First-principles data

PBEsol predicts that BrHMnO (space group Cmc2$_1$) has a largest spin moment on one atom of 4.408 μB.
PBEsol gives wolframite-type NiMoO4 (space group P2/c) (+0.8% uniaxial strain along [010]) a largest spin moment on one atom of 1.460 μB, an energy relative to the unstrained cell of 0.307 meV/atom and a uniaxial stress, positive in tension of 1.362 GPa. Experiment gives unstrained NiMoO4 (C2/m) an ordered moment of 1.45 μB (for Ni, 1.5 K, neutron powder diffraction).
PBEsol gives SmAsO4 (space group I41/a) (+1.6% biaxial strain in the (001) plane) a largest spin moment on one atom of 4.973 μB, an energy relative to the unstrained cell of 4.750 meV/atom and a mean in-plane stress, positive in tension of 3.806 GPa.
LDA gives Ag$_2$Cu$_4$Ni (space group R3m) (remark: doubtful) a largest spin moment on one atom of 0.000 μB.
PBEsol gives Sr2CoN2O8 (space group C2/m) a largest spin moment on one atom of 0.926 μB.
vdW-DF gives BaCaMnO4 (space group I4mm) (+1.5% uniaxial strain along [001]) a largest spin moment on one atom of 2.546 μB.
r2SCAN gives Rb2MoF6 (space group P-3m1) a largest spin moment on one atom of 1.695 μB and a median energy of the optical transitions of 12.42 eV.
PBE+U gives Gd3Pd6Sb5 (space group Pmmn) a largest spin moment on one atom of 6.940 μB.